First-principles data

defective SrTiO3 in the perovskite structure with 1 O vacancy and 1 Ti-site Zn per 4 f.u. (lowest arrangement found, stress-free, space group Cm, pseudocubic axes a ≤ b ≤ c) was studied in r2SCAN+rVV10 (remark: not checked against measurements; its symmetry isn't settled), where its length of lattice vector a equals 3.901 Å, its lattice parameter b equals 3.919 Å, its unit cell parameter c equals 3.937 Å, its volume per formula unit equals 60.18 Å³, its average bond angle at anions shared by neighboring octahedra equals 169.5 degrees and its largest absolute difference between a cell angle and 90° equals 0.3 degrees.
Within r2SCAN+rVV10, La-doped rutile TiO2 with 2 La replacing Ti and 1 O vacancy per 8 formula units (lowest arrangement found, (001) film at +2% biaxial strain, space group P1, the ideal rutile cell's axes a ≤ b) (remark: not checked against measurements; the rutile cell is partly reconstructed) is found to have a length of lattice vector a of 5.103 Å, a lattice parameter b of 5.165 Å, a unit cell parameter c of 3.051 Å, a volume per formula unit of 39.17 Å³ and a largest absolute difference between a cell angle and 90° of 11.9 degrees.
Within r2SCAN+rVV10, Sc-doped wurtzite AlN with Sc on 27.1% of cation sites ((0001) film at 0% biaxial strain, one quasi-random Al35Sc13N48 cell) (remark: not checked against measurements) is found to have a unit-cell dimension a of 3.229 Å and a c lattice parameter of 5.007 Å.
Within DFT (r2SCAN), HfO2:Ti (Pca2₁, Ti on 12.5% of cation sites) ((111) film at 0% biaxial strain, one quasi-random Hf28Ti4O64 cell) (remark: not checked against measurements) is found to have a unit-cell dimension a of 5.244 Å, a lattice constant b of 4.983 Å and a c lattice parameter of 5.033 Å.
Mg2Ir5GeB2 in P4/mbm was studied in DFT (r2SCAN), where its length of lattice vector a equals 9.407 Å and its unit-cell parameter c equals 2.920 Å.
In experiments on Li2PdAl (F-43m), a = 6.033 Å (diffraction). the Li-Pd-Al compound Li2PdAl in F-43m was studied in DFT (r2SCAN), where its length of lattice vector a equals 6.067 Å.
Within DFT (r2SCAN), Ca-Si co-doped wurtzite AlN with 8.33% Ca and 8.33% Si on the cation sites ((0001) film at -1% biaxial strain, one quasi-random Al40Ca4Si4N48 cell) (remark: not checked against measurements) is found to have a unit-cell dimension a of 3.113 Å and a c lattice parameter of 5.074 Å.
Within DFT-PBEsol, Sr-site co-substituted SrTiO3 perovskite (1 La + 1 Na, 8-f.u. cell) (lowest arrangement found, stress-free, space group C2, pseudocubic axes a ≤ b ≤ c) (remark: not checked against measurements) is found to have a length of lattice vector a of 3.875 Å, a lattice parameter b of 3.875 Å, a unit cell parameter c of 3.896 Å, a volume per formula unit of 58.51 Å³, an average bond angle at anions shared by neighboring octahedra of 168.5 degrees and a largest absolute difference between a cell angle and 90° of 0.1 degrees.